DFT results

In2AlPAs2 [Pm] (-1% uniaxial strain along [001]) was studied in r2SCAN meta-GGA, where its cell parameter a equals 7.228 Å, its b equals 4.175 Å, its cell length c equals 10.12 Å, its volumetric mass density equals 4.755 g/cm³, its mean nearest-neighbour (NN) spacing equals 2.496 Å and its minimum distance from Al to its nearest neighbors equals 2.352 Å.
Within r2SCAN meta-GGA, Hg₃Zn₃Se₄Te₂ [P3m1] (-4.5% uniaxial strain along [0001]) is found to have a cell parameter a of 4.355 Å, a cell length c of 20.10 Å, a volumetric mass density of 6.885 g/cm³, a mean nearest-neighbour (NN) spacing of 2.527 Å, a minimum distance from Te to its nearest neighbors of 2.630 Å and a distance from Te to its farthest first-shell neighbor of 2.775 Å.
LiNbF₆ [R3̄] was studied in DFT (PBEsol), where its cell parameter a equals 5.506 Å, its cell length c equals 13.57 Å, its volumetric mass density equals 2.990 g/cm³ and its mean nearest-neighbour (NN) spacing equals 1.916 Å. As measured, it has a = 5.318, c = 13.586 Å (299 K, synchrotron powder XRD).
CsTlHg2Sb2 [P-3m1] was studied in DFT (PBEsol), where its cell parameter a equals 4.859 Å, its cell length c equals 10.09 Å, its volumetric mass density equals 7.907 g/cm³ and its mean nearest-neighbour (NN) spacing equals 3.115 Å.
Within r2SCAN meta-GGA, TiCo₂IrSi₅ [P3m1] (+1% biaxial strain in the (0001) plane) is found to have a cell parameter a of 3.905 Å, a cell length c of 9.610 Å, a volumetric mass density of 6.520 g/cm³, a mean nearest-neighbour (NN) spacing of 2.335 Å, a minimum distance from Ti to its nearest neighbors of 2.401 Å and a distance from Ti to its farthest first-shell neighbor of 2.758 Å.
Within DFT (PBEsol), β-CuCNS [P6₃mc] (-0.8% uniaxial strain along [1-100]) is found to have a cell parameter a of 3.744 Å, a cell length c of 10.87 Å, a volumetric mass density of 3.043 g/cm³, a mean nearest-neighbour (NN) spacing of 1.468 Å, a minimum distance from N to its nearest neighbors of 1.175 Å and a distance from N to its farthest first-shell neighbor of 1.175 Å. When unstrained CuCNS (P63mc) is measured, a = 3.85, c = 10.938 Å. When unstrained CuCNS (phase not stated) is measured, the density is 2.85 g/cm³ (288 to 298 K).
Y₂O₂Te [I4/mmm] (-1% biaxial strain in the (110) plane) was studied in r2SCAN meta-GGA, where its cell parameter a equals 3.915 Å, its cell length c equals 12.34 Å, its volumetric mass density equals 5.926 g/cm³, its mean nearest-neighbour (NN) spacing equals 2.468 Å, its minimum distance from Y to its nearest neighbors equals 2.234 Å and its distance from Y to its farthest first-shell neighbor equals 2.234 Å.
Within r2SCAN meta-GGA, Mo₂Al₃ [I4/mmm] (at 4.5 GPa) is found to have a cell parameter a of 3.291 Å, a cell length c of 13.70 Å, a volumetric mass density of 6.107 g/cm³, a mean nearest-neighbour (NN) spacing of 2.628 Å, a minimum distance from Mo to its nearest neighbors of 2.549 Å and a distance from Mo to its farthest first-shell neighbor of 2.883 Å.